First-principles data

When MnTe2 (space group Pnnm) is calculated with r²SCAN+rVV10, the enthalpy of formation is -0.38 eV atom⁻¹. In the lab, MnTe2 (Pa-3) shows a formation enthalpy of -125.6 kJ/mol, or -0.4339 eV/atom. When Ge2H6BrCl (space group Cm) is calculated with r²SCAN+D4, the enthalpy of formation is -0.19 eV atom⁻¹. We ran DFT-r2SCAN on CeCoGa (space group Pnma) and found that its largest local moment is 1.07 μB and its abs((N_↑ − N_↓)/(N_↑ + N_↓)) at EF is 22 %. We ran r²SCAN+rVV10 on Ba2AuN (space group Pbcm) and found that its shear modulus is 17 GPa and its Young's modulus (Y) is 44 GPa. When sulvanite-type Cu3TaSe4 is calculated with r²SCAN+D4, the enthalpy of formation is -0.57 eV atom⁻¹. We ran DFT-r2SCAN on TlFeS2 (space group I-42d) and found that its ρ_calc is 5.36 g/cm^3 and its cohesive energy Ec is 3.70 eV atom⁻¹. In experiments on TlFeS2 (raguinite), the density is 6.33 g/cm³ (from X-ray cell). We ran DFT-HSE06 on BaAgP (space group I41md) and found that its calculated energy gap is 0.84 eV. We ran DFT-r2SCAN on Pd3S4Cl2 (space group C2/m) and found that its calculated smallest valence-to-conduction band separation at the same k-point is 0.96 eV. We ran DFT-PBE on Na3NbSe4 (space group I-43m) and found that its V/N is 26.5 Å3/atom. We ran r²SCAN+U on Cr2O3 (space group Pn-3m) and found that its ρ_calc is 4.98 g/cm^3 and its formation energy with respect to competing phases is 459 meV per atom. Experimentally, Cr2O3 (corundum, R-3c) has a density of 5.21 g/cm³. We ran DFT-PBE on GeO2 (space group I4132) and found that its V/N is 32.4 Å3/atom. When GeO2 (P42/mnm) is measured, the volume is 9.26 Å³/atom (diffraction). We ran DFT-PBE on La4Pt5Bi (space group Pmmm) (no spin) and found that its V/N is 24.7 Å3/atom. We ran DFT-r2SCAN on Gd2Au2Sn (space group P4/mbm) and found that its bulk modulus B is 87 GPa. We ran r²SCAN+U on CaYMn2O6 (space group Pmc21) and found that its largest local moment is 3.10 μB, its volume magnetization μ0M is 0.75 T, its abs((N_↑ − N_↓)/(N_↑ + N_↓)) at EF is 100 % and its FM stabilisation energy against the most favourable competing order is 24 meV per magnetic atom. We ran DFT-PBE on ordered Cs0.8Rb0.2Cl (space group Cmcm) and found that its magnetization M is 0.00 Bohr magnetons per atom. We ran DFT-HSE06 on gamma-SeO2 (space group Pmc21) and found that its calculated energy gap is 5.12 eV. When Ga2CrS2Cl2 (space group Cm) (element: Cr) is calculated with r²SCAN+U+V (U and V by linear response), the Eg (r2SCAN+U+V) is 2.58 eV. When AsSeI (space group P3m1) is calculated with derived from diffusion Monte Carlo on cohesion (with LDA's fixed nodes, against r²SCAN+rVV10), the decrease in cohesive energy E_coh with diffusion Monte Carlo (DMC) is 0.26 eV atom⁻¹. We ran DFT-HSE06 on ordered RbI0.8Br0.2 (space group P-6m2) and found that its calculated smallest valence-to-conduction band separation at the same k-point is 4.87 eV. We ran r²SCAN+U on Cs2AgNiF6 (space group Cmmm) and found that its magnetization M is 0.00 Bohr magnetons per atom. When K3Li2CuSe3 (space group P-4m2) is calculated with DFT-r2SCAN, the magnetization M is 0.00 Bohr magnetons per atom. When Sr2BN2Br (space group R-3m) is calculated with DFT-HSE06, the V/N is 21.8 Å3/atom. We ran DFT-r2SCAN on KCaN (space group P4/nmm) and found that its V/N is 20.8 Å3/atom. We ran r²SCAN+rVV10 on Rb4HgAs2 (space group R-3m) and found that its ρ_calc is 3.95 g/cm^3 and its cohesive energy Ec is 1.99 eV atom⁻¹. We ran DFT-r2SCAN on GdBeSi (space group I41md) and found that its V/N is 17.9 Å3/atom. We ran DFT-PBE on Ta4OsC3 (space group P63/mmc) and found that its enthalpy of formation is -0.49 eV atom⁻¹. We ran DFT-HSE06 on K2Cu2GeS4 (space group I222) and found that its V/N is 22.7 Å3/atom. When SrLaTaO5 (space group C2) is calculated with DFT-HSE06, the calculated smallest valence-to-conduction band separation at the same k-point is 5.29 eV. When Ag2PtCl6 (space group P-31m) is calculated with DFT-r2SCAN, the V/N is 22.3 Å3/atom. When TiBeSi (space group Pnma) is calculated with DFT-r2SCAN, the bulk modulus B is 145 GPa. We ran DFT-r2SCAN on Ba2ZnWO6 (space group R-3m) and found that its V/N is 13.9 Å3/atom. Experiment gives Ba2ZnWO6 (Fm-3m) a volume of 13.37 Å³/atom (diffraction). When Na2(HF2)F2 (space group P2/m) is calculated with r²SCAN+rVV10, the calculated energy gap is 2.27 eV.